First-principles data

[vdW-DF-C09] alpha-SnSe [Pnma]: calculated VBM–CBM gap = 0.7 eV [expt.: band gap 0.88 eV (B29)]
[MS0] CePtGa2 [Cmcm]: calculated VBM–CBM gap = 0.0 eV
[r2SCAN+D4] C12H6Se6 [C2/c], at 4 GPa: calculated VBM–CBM gap = 0.7 eV
[PBEsol+DMFT] Fe5Co2Ge [I4/mmm]: calculated VBM–CBM gap = 0.0 eV
[B1WC] ordered Sc0.25Al0.5Ga0.25N [Cmmm]: calculated VBM–CBM gap = 3.4 eV
[DD-RSH-CAM] GaVO4 [Cmcm], -1.5% uniaxial strain along [100]: calculated VBM–CBM gap = 6.4 eV
[HSE06+D3] TiPtS4 [P-3m1]: calculated VBM–CBM gap = 0.9 eV
[rev-vdW-DF2] LaH2Br [R-3m], on the lattice of LaH2I: calculated VBM–CBM gap = 2.3 eV
[GW (G₀W₀@r2SCAN)] MgMn4Se2Te3 [I-4m2], spins ferromagnetic: calculated VBM–CBM gap = 1.6 eV
[DFT-HSE06] fluorite-type AuAl2, +1% biaxial strain in the (111) plane: calculated VBM–CBM gap = 0.0 eV [expt.: unstrained AuAl2 (Fm-3m): band gap 0 eV (a metal, no gap)]
[DFT-HSE06] PtAg [Fd-3m]: calculated VBM–CBM gap = 0.0 eV
[DFT-HSE06] Zn2InBi2 [I4/mmm]: calculated VBM–CBM gap = 0.0 eV
[SOGGA11] BaAu2AlGa [Pmm2], +2.4% shear strain between [010] and [001]: calculated VBM–CBM gap = 0.0 eV
[DFT-HSE06] MgGe3S2Se2 [R-3m]: calculated VBM–CBM gap = 0.8 eV
[DFT-r2SCAN] BeZn5S4Te2 [R3]: calculated VBM–CBM gap = 1.7 eV
[vdW-DF2] MgAuP [P63/mmc], at 8 GPa: calculated VBM–CBM gap = 0.0 eV
[TASK] α-PbO2-type SnO2: calculated VBM–CBM gap = 3.0 eV [expt.: SnO2 (Pbcn): band gap 3.74 eV (film, optical transmission)]
[DFT-HSE06] ordered Cd0.8Zn0.2S0.2Te0.2Se0.6 [C2], +2.4% uniaxial strain along [010], other dimensions held: calculated VBM–CBM gap = 1.4 eV
[HSEsol] Ga4AlBP4Sb2 [Cm], on the lattice of Ga4AlBAs4Sb2: calculated VBM–CBM gap = 1.1 eV
[HSE06@PBE] CsSnF3 [R3c], on the lattice of CsPbF3: calculated VBM–CBM gap = 4.4 eV
[HISS] BiSb5S2Te7 [Cm]: calculated VBM–CBM gap = 0.6 eV
[rev-vdW-DF2] Sb3Ga3N5As [P3m1], +1% biaxial strain in the (0001) plane, other dimensions held: calculated VBM–CBM gap = 0.0 eV
[HISS] Ti2Br5Cl [Amm2] (remark: doubtful: a missing or small moment may come from starting with too little spin, or none): calculated VBM–CBM gap = 1.7 eV
[HSE03] BaPbTi2O6 [Amm2], +1.6% uniaxial strain along [010]: calculated VBM–CBM gap = 3.4 eV
[DFT-HSE06] In5Al3P4Sb4 [R3m], +1.6% biaxial strain in the (0001) plane: calculated VBM–CBM gap = 0.2 eV
[DFT-HSE06] Hf3VCo4 [P4/mmm], +2% biaxial strain in the (001) plane, other dimensions held: calculated VBM–CBM gap = 0.0 eV
[DFT-HSE06] LaIrGaSi [Cmcm]: calculated VBM–CBM gap = 0.0 eV
[HSE12s] MnCdZn2 [I4/mmm]: calculated VBM–CBM gap = 0.0 eV
[DFT-PBEsol] LaAu2BiS4 [P2/m]: calculated VBM–CBM gap = 0.0 eV
[HSE06+D3] ScHOSe [Cmc21]: calculated VBM–CBM gap = 3.4 eV
[DFT-HSE06] MgNi2O3 [C2/m]: calculated VBM–CBM gap = 3.8 eV
[DFT-r2SCAN] ordered Ba0.5Ca1.5Rh3Cu [R3m]: calculated VBM–CBM gap = 0.0 eV